Ca11ZnSb9 in Iba2, 121Sb Mössbauer spectrum by r2SCAN+rVV10 => average Mössbauer isomer shift (IS) referenced to InSb 0.91 mm/s
pentlandite Co8FeS8 by DFT-r2SCAN => L* (CIELAB colour) 84, CIELAB a* -3, CIE 1976 b* coordinate -1, chroma (C*ab) 3
CuCo2O4 in I4_1/amd, no. 141 by r2SCAN+U => mean Cu Bader volume 10.2 Å³, mean Co Bader volume 7.1 Å³, mean O Bader volume 10.0 Å³
Zr3Sn2S8 in C2/m by r2SCAN+rVV10 => electron effective mass 0.53 mₑ
SrAgSb in P6_3/mmc, no. 194 by r2SCAN+rVV10 => Pugh's ductility index (B/G) 1.54, speed of longitudinal sound waves 3.84 km s⁻¹, transverse speed of sound 2.27 km s⁻¹, mean acoustic wave velocity 2.51 km s⁻¹, Debye temperature TD 246 K, amorphous limit of the lattice thermal conductivity 0.51 W/m-K; vs experiment: longitudinal speed of sound = 3.803 km/s (polycrystal, 295 K, ultrasonic pulse), transverse speed of sound = 2.236 km/s (polycrystal, 295 K, ultrasonic pulse), Debye temperature = 243 K (polycrystal, from elastic constants, from room-temperature ultrasonic sound velocities)
HfZr2Fe9 in R-3m, no. 166 by DFT-r2SCAN => compression modulus 156 GPa
TiAu4Zn5 in P4/mmm, no. 123 by DFT-r2SCAN => optical absorption per unit volume of a small spherical particle in water between 400 and 700 nm 16 μm²/μm³, optical absorption per unit volume of a small spherical particle in water between 700 and 1350 nm 3.5 μm²/μm³
Tl2NbBr4F2 in I4/mmm, no. 139 by r2SCAN+rVV10 => calculated smallest direct gap 1.43 eV, bandgap calculated with spin–orbit coupling (SOC) 1.30 eV
SrIn2GeSi in P3m1, no. 156 by DFT-r2SCAN => ε″ (interband, 3 eV) 23, ε″ (interband, 5 eV) 8.7
CaAgMnCl6 in P-31c, no. 163 by DFT-HSE06 => calculated single-spin-channel band gap 4.88 eV
La3Pt2Ga9 in Immm, no. 71 by DFT-r2SCAN => mean Bader charge on lanthanum atoms 1.44 e, mean Bader charge on platinum atoms -1.32 e, mean Bader charge on gallium atoms -0.18 e
C18H10Cl8CuF4N2S2 in P-1, no. 2 by r2SCAN+rVV10 => stiffness matrix element C24 2.2 GPa, stiffness matrix element C25 -2.4 GPa, stiffness matrix element C26 -2.2 GPa, stiffness matrix element C34 4.3 GPa, stiffness matrix element C35 2.6 GPa, stiffness matrix element C36 2.4 GPa